Calculated properties

r2SCAN gives TiPbSr2O6 (No. 87) a V/N of 13 Å³/atom.

PBEsol gives Co2NiCu2 (Imm2) (+1% biaxial strain in the (010) plane) a V/N of 11 Å³/atom.

PBEsol gives Ga3AlSc2N6 (No. 6) a theoretical minimum direct band gap of 1.414 eV.

PBE gives PbSiGe2 (No. 115) (remark: doubtful) a near-Fermi-level density of states (DOS, window half-width ≈ 0.2 eV) of 0.091 states/eV per atom.

PBEsol predicts that Cu6SbAsSe8 (Amm2) (+0.75% biaxial strain in the (001) plane) has a near-Fermi-level density of states (DOS, window half-width ≈ 0.4 eV) of 0.394 states/eV per atom, a ΔE vs. the undeformed cell of 0.502 meV atom⁻¹ and a direction-averaged in-plane stress σ_ip (positive for tension) of 0.496 GPa.

PBEsol predicts that CoLa2SiO6 (No. 123) (at the lattice parameters of La2CoTiO6) (remark: doubtful) has a magnetic moment per atom of 0.2 μB/atom.

AM05 gives Al2Cu (No. 139) a near-Fermi-level density of states (DOS, window half-width ≈ 0.2 eV) of 0.350 states/eV per atom and a ⟨v_F⟩ of 11.38 10⁵ m/s.

PBEsol predicts that HfC (Fm-3m) (on the lattice of TaC) has a Poisson's ratio ν_H in the Hill approximation of 0.243, a polycrystalline longitudinal sound velocity of 7.067 km s⁻¹, a polycrystalline transverse sound velocity of 4.120 km s⁻¹ and a Debye temperature (elastic) of 612.1 K. In experiments on unstrained HfC (Fm-3m), the Poisson's ratio is 0.166 (ceramic) and the Debye temperature is 553 K (from elastic constants, per gram-atom of alloy).

PBE+D3(BJ) gives Bi2TeI (No. 166) (+1.5% equibiaxial strain in (0001)) a lattice parameter a of 4.461 Å, a c of 51.53 Å, a density ρ of 7.544 g/cm^3, an average distance from each atom to its closest neighbor of 3.119 Å, a shortest bond length from I to its first coordination sphere of 3.288 Å and a maximum distance from I to its first-shell neighbors of 3.288 Å. Measurements on unstrained Bi2TeI (R-3m) find a = 4.38 Å (XRD).

HSE06@PBE predicts that ordered Sn0.25Ge0.25Si0.5O2 (No. 6) (-1% equibiaxial strain in (001)) has a theoretical minimum direct band gap of 4.339 eV.

PBE predicts that CdLiPO4 (No. 82) has an effective mass of electrons of 0.57 mₑ.

MACE-MPA-0 (machine-learned potential) predicts that SnC3O8 (C2) has a shear modulus (VRH average) of 53.23 GPa, a Young's modulus E in the Hill approximation of 130.6 GPa, a Poisson's ratio ν_H in the Hill approximation of 0.227, a polycrystalline longitudinal sound velocity of 6.173 km s⁻¹, a polycrystalline transverse sound velocity of 3.669 km s⁻¹ and a Debye temperature (elastic) of 563.4 K.

PBE predicts that Te3MoO12 (P4/m) has a theoretical electronic band gap of 0.7 eV.

LDA predicts that PbZnSeTe (R3m) has an effective mass of electrons of 0.40 mₑ.

MACE-MPA-0 (machine-learned potential) predicts that ordered CaCd3Si0.5Ge0.5 (No. 99) has a V/N of 25 Å³/atom.

PBE predicts that ordered Ga0.6Al0.4As0.6Sb0.4 (No. 119) (at 1.5 gigapascals) has a volumetric change of -2.530 %.